Compound, Symmetry, System, expt., Functional, Remark, Result
Ta₂Nb₃C₅, "Immm, orthorhombic", +1.5% uniaxial strain parallel to [100], -, r2SCAN, -, "density of states within about 0.2 eV of the Fermi level 0.340 states/eV per atom; energy relative to the unstrained cell 4.011 meV/atom; uniaxial stress, positive in tension 7.666 GPa"
B1 silver(I) chloride, -, "ε_biax = +3% in the (110) plane, all other strains zero", unstrained AgCl (Fm-3m): band gap 3.25 eV, vdW-DF, -, calculated band gap 1.3 eV
Na6PBi, P-6m2, -, -, PBEsol, -, energy of formation -0.3 eV per atom
ThTi2O6, C2/m, +3% uniaxial strain along [001], -, LAK, -, hole mass (harmonic mean over directions) 1.464 m_e
MgCdZn2S4, P3m1, P3m1 order with 10% unlike pairs, -, r2SCAN, -, energy relative to the P3m1 order with 20% unlike pairs 1.220 meV/atom
germania (GeO₂), "I4₁/amd, tetragonal", -, "GeO2 (rutile, P42/mnm): band gap 4.68 eV (10 K, optical absorption)", GW (G0W0 from PBEsol), -, calculated band gap 4.6 eV
PbSiGe₂, "Pmm2, orthorhombic", -, -, LDA, without LO-TO splitting, top optical phonon 353 cm⁻¹
chalcopyrite AgInS2, I-42d, -, -, r²SCAN+rVV10, -, mean electron mass 0.12 electron masses
Pt5InAs, P4/mmm, +3% biaxial strain in the (100) plane, -, PBE, -, "density of states within about 0.2 eV of the Fermi level 0.252 states/eV per atom; energy relative to the unstrained cell 15.85 meV/atom; mean in-plane stress, positive in tension 4.461 GPa"
Ga3As2N, -, sheet, -, r2SCAN, -, hole mass (harmonic mean over directions) 0.604 m_e
indium monoselenide (InSe), -, two-dimensional (2D) nanosheet, -, MACE-MPA-0 (machine-learned potential), without LO-TO splitting, top optical phonon 213 cm⁻¹
CdZnGa₄O₈, "F4̄3m, cubic", at 10 GPa, -, PBEsol, -, lowest optical phonon at the zone centre (negative if imaginary) 124.9 cm⁻¹; mean electronic relative permittivity 4.228; long-wavelength refractive index (mean over directions) 2.056; birefringence (extraordinary less ordinary index) 0.000
La₂TiFeO₆, "P4/mmm, tetragonal", -, -, PBEsol, -, lattice constant a 3.873 Å; lattice constant c 7.625 Å; density 6.934 g/cm³; mean distance to the nearest neighbour 2.061 Å
InAl7N8, Pm, -, -, PBEsol, -, density 3.918 g/cm³; mean distance to the nearest neighbour 1.902 Å; lattice constant a 7.482 Å; lattice constant b 3.155 Å; lattice constant c 7.483 Å; β of the conventional cell 94.22 °
TeBr2, P42/mnm, at 1 GPa, -, PET-OMAD-S+D3(BJ) (machine-learned potential), -, volume 31 Å³ per atom
SnWO5, Pmc21, +2% biaxial strain in the (100) plane, -, PBEsol, -, volume 17 Å³ per atom
indium monotelluride (InTe), "P6₃/mmc, hexagonal", same cell size and shape as InSe, -, PBE+D3(BJ), without LO-TO splitting, top optical phonon 238 cm⁻¹
HfSnSe₄, -, two-dimensional (2D) nanosheet, -, PBEsol, -, density of states within about 0.2 eV of the Fermi level 0.189 states/eV per atom
Ga₄As₃P, "Cm, monoclinic", (001) in-plane biaxial strain of -1%, -, PBEsol, -, lattice constant a 14.56 Å; lattice constant b 3.913 Å; lattice constant c 6.852 Å; density 5.114 g/cm³; mean distance to the nearest neighbour 2.395 Å; shortest distance from Ga to its first shell of neighbours 2.364 Å
platinum(IV) sulfide (PtS₂), "P3̄m1, trigonal", "ε_biax = +2% in the (0001) plane, all other strains zero", "PtS2 (P-3m1): highest zone-centre phonon 343 cm⁻¹ (film, Raman)", PBE+D3(BJ), without LO-TO splitting, top optical phonon 319 cm⁻¹
AuMn, "Pm3̄m, cubic", -, -, WC, not the ground state, density of states at the Fermi level 0.526 states/eV per atom; mean Fermi velocity 7.033 10⁵ m/s; spin polarisation near the Fermi level -44.22 %; shear modulus (Hill average) 39.58 GPa; Young's modulus (Hill average) 108.0 GPa; elastic constant C11 150.7 GPa
cubic sodium bismuthide, -, -, -, r2SCAN, -, volume 27 Å³ per atom
ScNbInC, P63mc, -, -, r2SCAN, -, volume 17 Å³ per atom
BaCaTi₂O₆, "P4/mmm, tetragonal", strained +5.4% in shear between [110] and [001], -, PBE, doubtful, hole mass (harmonic mean over directions) 1.236 m_e
Nb₃WO₈, "C2/m, monoclinic", -, -, PBEsol, -, energy of formation -2.5 eV per atom
In₃As₂Sb, "P1, triclinic", (010) in-plane biaxial strain of +0.75%, -, r2SCAN, -, "energy relative to the unstrained cell 1.100 meV/atom; mean in-plane stress, positive in tension 0.769 GPa"
beta-Si3N4, P63/m, +1% uniaxial strain along [0001], -, non-SCC DFTB (tight binding), -, "energy relative to the unstrained cell 1.692 meV/atom; uniaxial stress, positive in tension 5.172 GPa"
Ba₂Mn₂Sb₂O, "P6₃/mmc, hexagonal", -, -, PBE, not the ground state, net moment 1.4 μB per atom
WMoO₆, "Imma, orthorhombic", -, -, PBE+U, doubtful, mean electron mass 0.26 electron masses
AlGa₃B₄N₄P₄, "P6̄m2, hexagonal", (0001) in-plane biaxial strain of +1%, -, PBE+D3(BJ), -, volume 15 Å³ per atom
Ga₂Al₂SbAs₃, "Amm2, orthorhombic", -, -, r²SCAN+D3(BJ), -, mean electron mass 0.15 electron masses
Mg₂SnSiO₆, "R3, rhombohedral", -, -, SCAN, -, calculated band gap 3.9 eV